First-principles data

The (100) surface of Ba2HfS2Se2 (I4/mmm) (9.8 Å film) was studied in PBEsol, where its VBM depth below vacuum equals 4.57 eV. When undoped Ag3PS4 (Pmn21) is measured, the band gap is 2.43 eV (powder, diffuse reflectance). Se substituting for S (site 2 of 3) in Ag3PS4 (Pmn21) (1 in 16) was studied in LAK, where its calculated widest DOS gap near the Fermi level EF equals 1.810 eV and its calculated HOMO-LUMO gap equals 1.810 eV.